PBE gives rhombohedral Si2CGe (space group R3m) (remark: doubtful) an average electron speed at the Fermi level of 6.881 10⁵ m/s.
MACE-MPA-0 (machine-learned potential) gives Sr2HfTiO6 (space group I4/m) a lowest Γ-point phonon frequency excluding acoustic modes (imaginary reported as negative) of -39.59 cm-1.
PBEsol predicts that cubic boron phosphide (-2.4% biaxial strain in the (110) plane) has a lowest Γ-point phonon frequency excluding acoustic modes (imaginary reported as negative) of 827.3 cm-1, a mean clamped-ion dielectric constant of 9.356 and a direction-averaged n(0) of 3.059. As measured, unstrained BP (F-43m) has a refractive index of 2.98 (single crystal, Brewster angle at 778 nm). As measured, unstrained BP (zincblende, F-43m) has an electronic permittivity of 8.6.
r2SCAN gives Na4HgP2 (space group R-3m) a ΔH_f of -0.5 eV atom⁻¹.
PBEsol predicts that trigonal ordered ZnSe0.5Te0.5 (space group P3m1) has a hole effective mass (harmonic mean over directions) of 0.178 m_e.
SevenNet-l3i5 (machine-learned potential) predicts that monoclinic HfSn2GeO8 (space group Pm) (remark: without LO-TO splitting) has a highest phonon wavenumber at q = 0 (without LO–TO splitting) of 754 cm-1.
revTPSS gives Hf2ZrTiO8 (space group I-42m) a mean atomic volume of 11 Å3/atom.
LDA predicts that monoclinic SnWS2Se2 (space group Cm) (remark: doubtful) has a density of electronic states g(E) within roughly 0.2 eV on either side of the Fermi level of 0.255 states/eV per atom.
EAM (force field) gives hunchunite (Au2Pb) (+1.2% biaxial strain in the (110) plane) a strain energy of 2.115 meV atom⁻¹ and a half-trace of the in-plane stress tensor (compression negative) of 1.326 GPa.
LDA predicts that WMo3O12 (space group Pm) (+1.5% shear strain between [010] and [100]) has an electron band mass of 0.84 m_e.
PET-OMat-S (machine-learned potential) predicts that Al5InN4As2 (space group Cm) has a mean atomic volume of 15 Å3/atom.
PW91 predicts that CuAu-I-type GaSb0.5As0.5 (+2.25% biaxial strain in the (100) plane) (remark: without LO-TO splitting) has a highest phonon wavenumber at q = 0 (without LO–TO splitting) of 226 cm-1.